Simulation summary

optPBE-vdW run on lead dibromide (P4_2/mnm, no. 136) finished: calculated energy band gap = 2.60 eV; vs experimental value: PbBr2 (Pnma): optical gap 3.97 eV (8 K, polarized reflectance)
PET-MAD-S 1.6 (machine-learned potential) run on LaTa2Ir2 (I4/mmm, no. 139) finished: second-order elastic constant C44 = 33.72 GPa, Voigt-Reuss-Hill Poisson ratio ν_VRH = 0.322, isotropic aggregate VP = 3.305 km/s, transverse elastic wave velocity in the polycrystal = 1.694 km/s, θD from elastic constants = 204.2 K
HSE06+D3(BJ) run on ZrTiTe4 (P2/m, no. 10), +2.4% (100) biaxial strain, out-of-plane dimension fixed (remark: without LO-TO splitting) finished: highest Γ-point phonon frequency = 270 cm-1
WC run on BaPdBiO6 (P312) finished: density of states N(E) averaged over approximately EF ± 0.2 eV = 0.965 states/eV per atom
r2SCAN+D3(BJ) run on Pd3TeSe5 (P3m1) finished: density of states N(E) averaged over approximately EF ± 0.2 eV = 0.424 states/eV per atom
MACE-MPA-0 (machine-learned potential) run on Rb2Li2GeO4 (C2/m, no. 12) finished: formation energy per atom = -1.68 eV per atom
DFT-PBEsol run on Cu5In (C2/m), +1.5% biaxial strain in the (001) plane finished: calculated energy band gap = 0.00 eV
r2SCAN+rVV10 run on MoTaNb2C2 (P3m1, no. 156) finished: cell volume per atom = 13.6 A^3/atom
DFT-PBEsol run on Hf2Zr2CN3 (P4mm, no. 99) finished: formation energy per atom = -1.69 eV per atom
DFT-HSE06 run on CdGa4Sb4Se (R3m, no. 160) finished: formation energy per atom = -0.35 eV per atom
SevenNet-0+D3(BJ) (machine-learned potential) run on Sn4SiGe3 (Cm, no. 8), +1% uniaxial deformation along [001], cell otherwise fixed finished: softest optical mode frequency at q = 0 (negative if unstable) = 39.98 cm-1
PET-OMat-S (machine-learned potential) run on NaCaLuH6 (P-6, no. 174) (remark: without LO-TO splitting) finished: highest Γ-point phonon frequency = 1218 cm-1